Crystal	Space group	System	lab value	Functional	Remark	Result
Ba2CdIn	Fm-3m	-	-	PBEsol	-	energy of formation -0.4 eV/atom
monoclinic Ag2S3TeTiZn	Cm, monoclinic	-	-	PBEsol	-	computed band gap 0.3 eV
orthorhombic Al2BrIS2	Pmm2, orthorhombic	-	-	rVV10	-	mean electron mass 0.45 m_e
tetragonal ordered BeSe0.5Te0.5	I-42d, tetragonal	-	-	SCAN+rVV10	-	energy of formation -0.7 eV/atom
cubic Br4K3Tl	Pm-3m, cubic	-	-	TASK	-	mean electron mass 0.44 m_e
orthorhombic ordered Ge0.3Si0.7	Imm2, orthorhombic	[010] axis strained uniaxially by +0.5%	-	PBEsol	-	lowest optical phonon at the zone centre (negative if imaginary) 76.31 cm⁻¹
trigonal Cl6CsGeSb	P312, trigonal	-	-	PET-OMAD-S (machine-learned potential)	-	energy of formation -1.1 eV/atom
orthorhombic Ca2CuO3 (dicalcium cuprate)	Immm, orthorhombic	[001] axis strained uniaxially by +1%	-	PBEsol	-	lowest optical phonon at the zone centre (negative if imaginary) 161.2 cm⁻¹
tetragonal AlAs (aluminium arsenide)	P42/mnm, tetragonal	-	AlAs (zinc blende, F-43m): highest zone-centre phonon = 363 cm⁻¹ (Raman)	r2SCAN	without LO-TO splitting	top optical phonon 379 cm-1
orthorhombic AlAs4Ga2In	Pmm2, orthorhombic	+2.4% (100) biaxial strain	-	LDA	without LO-TO splitting	top optical phonon 361 cm-1
orthorhombic SnTa5	Cmmm, orthorhombic	-	-	r²SCAN+SOC	-	density of states within about 0.2 eV of the Fermi level 0.651 states/eV per atom
cubic GeHfRu2	Fm-3m, cubic	-	-	PET-OMAD-S (machine-learned potential)	-	longitudinal speed of sound in a polycrystal 5.401 km/s; transverse speed of sound in a polycrystal 2.957 km/s; elastic Debye temperature 400.0 K
spinel cadmium gallium oxide	-	-	-	GFN1-xTB (tight binding)	-	volume 12 Å³/atom
cubic AgAuCaLa	F-43m, cubic	-	-	HISS	-	bulk modulus 53 GPa
cubic Ni4RhTa	F-43m, cubic	-	-	r²SCAN+rVV10	-	volume 12 Å³/atom
Si5GeSn4	I-4m2	at 4 GPa	-	GFN1-xTB (tight binding)	-	volume 25 Å³/atom
trigonal ordered In0.5Ga0.5Te	P3m1, trigonal	+2.4% biaxial (0001) strain at constant perpendicular cell length	-	HSE06+D3(BJ)	-	computed band gap 0.5 eV
AgCuGa2TeS3	Cm	-	-	PET-MAD-S 1.6+D3(BJ) (machine-learned potential)	-	energy of formation -0.6 eV/atom
KSi	P3m1	-	-	rev-vdW-DF2	-	density of states within about 0.2 eV of the Fermi level 0.368 states/eV per atom; mean Fermi velocity 3.532 10⁵ m/s
trigonal Cd3MgSeTe3	P3m1, trigonal	-	-	r²SCAN50+SOC	-	computed band gap 3.3 eV
tetragonal AgInTi2	P4/mmm, tetragonal	-	-	MS-PBEl	doubtful: it includes the strain energy of another functional's geometry	energy of formation -0.2 eV/atom
HfZr2S6	P-31m	-	-	r²SCAN+D3(BJ)	-	mean lattice thermal conductivity at 300 K 8.721 W/(m K); lattice thermal conductivity across the c axis at 300 K 11.96 W/(m K); lattice thermal conductivity along the c axis at 300 K 2.245 W/(m K); mean lattice thermal conductivity at 300 K with a single isotope of each element 8.797 W/(m K)
monoclinic Br6Ca2Pb	C2/m, monoclinic	-	-	r²SCAN+rVV10	-	hole mass (harmonic mean over directions) 1.488 m_e
CsO4Br	F-43m	-	-	r2SCAN	-	lowest optical phonon at the zone centre (negative if imaginary) 19.76 cm⁻¹